DFT results

trigonal CsNaSeF6 (space group P312), biaxial ε∥ = -2%, (0001) plane
functional: PBEsol
remark: without LO-TO splitting
highest zone-center phonon frequency: 521 cm-1

cubic cadmium selenide (space group F$\bar{4}$3m, #216), (110) in-plane biaxial strain of -3%
functional: LDA
lowest optical phonon at the zone centre (negative if imaginary): 182.8 cm⁻¹

BeCd$_2$MgTe$_4$ (space group Pm, #6)
functional: r²SCAN
formation energy: -0.61 eV/atom

H$_2$InCl$_5$ (space group P1, #1)
functional: r2SCAN+D3(BJ)-ATM
mean electron effective mass: 0.81 m_e

zirconium tantalum tungsten germanide (ZrTaW2Ge2) (space group P4mm)
functional: PBEsol
volume: 16.7 Å³/atom

CaTa$_2$O$_6$ (calcium metatantalate) (space group C2/m, #12)
functional: SevenNet-l3i5 (machine-learned potential)
lowest optical phonon at the zone centre (negative if imaginary): 104.3 cm⁻¹

Ni$_2$RhLa$_2$ (space group Immm, #71)
functional: HSE06
density of states within about 0.2 eV of the Fermi level: 0.478 states/eV per atom

Co$_2$BaF$_6$ (space group P$\bar{3}$1m, #162), uniaxial ε_[11$\bar{2}$0] = +2.4%, ε$_⊥$ = 0
functional: PBEsol
remark: without LO-TO splitting
highest zone-center phonon frequency: 431 cm-1

AuSc$_3$ (space group Pm$\bar{3}$n, #223)
functional: PET-OMat-S (machine-learned potential)
lowest optical phonon at the zone centre (negative if imaginary): -28.11 cm⁻¹

GaRh$_6$Mo (space group P4/mmm, #123)
functional: r2SCAN+SOC
density of states within about 0.2 eV of the Fermi level: 0.606 states/eV per atom

Sc6O (space group P-31m), -4.5% uniaxial strain along [0001], other dimensions held
functional: SevenNet-l3i5 (machine-learned potential)
lowest optical phonon at the zone centre (negative if imaginary): 135.2 cm⁻¹

6H-SiC (space group P63mc), -0.5% biaxial strain in the (10-10) plane
functional: r²SCAN
lattice constant c: 15.03 Å
density: 3.249 g/cm³
mean distance to the nearest neighbour: 1.879 Å
shortest distance from Si to its first shell of neighbours: 1.878 Å
longest distance from Si to its first shell of neighbours: 1.886 Å
strain normal to the (10-10) plane: 0.155 %
experiment: unstrained SiC (6H, P63mc): a = 3.08, c = 15.12 Å (298 K), density 3.21 g/cm³ (calculated from cell, X-ray)

Mn$_3$Nb$_2$Ge (space group R$\bar{3}$m, #166)
functional: HSE06
remark: doubtful
lowest optical phonon at the zone centre (negative if imaginary): 31.18 cm⁻¹

MgAl2Se4 (space group Fd-3m)
functional: optB86b-vdW
volume: 22.4 Å³/atom

In$_7$As$_5$Sb$_2$ (space group I$\bar{4}$m2, #119)
functional: GFN1-xTB (tight binding)
lowest optical phonon at the zone centre (negative if imaginary): -31.00 cm⁻¹

Mo$_3$TaW$_2$ (space group P2/m, #10)
functional: EAM (force field)
lowest optical phonon at the zone centre (negative if imaginary): 95.45 cm⁻¹

C (space group Fd-3m), +2.4% uniaxial strain along [111]
functional: MS0
energy relative to the unstrained cell: 11.89 meV/atom
uniaxial stress, positive in tension: 28.29 GPa

KLiSO$_4$ (space group I$\bar{4}$, #82)
functional: TM
mean electron effective mass: 0.63 m_e

NaLiSrSiO4 (space group I-4)
functional: HISS
volume: 11.8 Å³/atom

SnPb$_2$SSe$_2$ (space group P$\bar{3}$m1, #164), (10$\bar{1}$0) in-plane biaxial strain of +2%
functional: HISS
calculated smallest direct gap: 0.570 eV
energy relative to the unstrained cell: 6.434 meV/atom
mean in-plane stress, positive in tension: 1.839 GPa

ThSrF$_6$ (space group Fm$\bar{3}$m, #225)
functional: PBEsol
remark: doubtful
hole mass (harmonic mean over directions): 1.825 m_e

wurtzite Si$_{0.5}$Ge$_{0.5}$, shear strain of +3.6% between the [11$\bar{2}$0] and [0001] directions
functional: rSCAN
calculated band gap: 0.52 eV
experiment: Si0.5Ge0.5 (alloy, amorphous): optical gap 1.45 eV (film, hydrogenated a-Si,Ge:H, about 50 at.% Ge, glow discharge, Tauc plot)

IrNiCu (space group I4mm), at 7.5 GPa
functional: PBEsol
remark: without LO-TO splitting
highest zone-center phonon frequency: 284 cm-1

BaGeP$_2$S$_8$ (space group C2/m, #12)
functional: HISS+SOC
remark: doubtful
calculated band gap: 0.66 eV

defect stannite zinc gallium selenide (space group I$\bar{4}$2m, #121)
functional: N12
volume: 23.7 Å³/atom

CuSiAsS (space group R3m, #160)
functional: RPA@r2SCAN
formation energy: -0.40 eV/atom

SnRu$_2$Zr (space group Fm$\bar{3}$m, #225)
functional: LDA
volume: 15.9 Å³/atom

rock-salt titanium carbide (space group Fm$\bar{3}$m, #225), +0.75% strain applied along the [001] axis
functional: PET-MAD-S 1.6 (machine-learned potential)
remark: without LO-TO splitting
highest zone-center phonon frequency: 472 cm-1

MoTiCN (space group P31m, #157), in the HfMoCN lattice
functional: PBEsol
density of states within about 0.4 eV of the Fermi level: 0.486 states/eV per atom

ZrTiSnSe6 (space group P3m1)
functional: rVV10
calculated band gap: 0.00 eV

PtS (space group P42/mmc), -1.6% biaxial strain in the (110) plane
functional: SCAN+rVV10
energy relative to the unstrained cell: 4.742 meV/atom
mean in-plane stress, positive in tension: -2.643 GPa

monoclinic yttrium oxide (space group C2/m, #12), shear strain of +1.12% between the [100] and [010] directions
functional: PBEsol
remark: without LO-TO splitting
highest zone-center phonon frequency: 604 cm-1
experiment: unstrained Y2O3 (Ia-3): highest zone-centre phonon 592 cm⁻¹ (powder, Raman)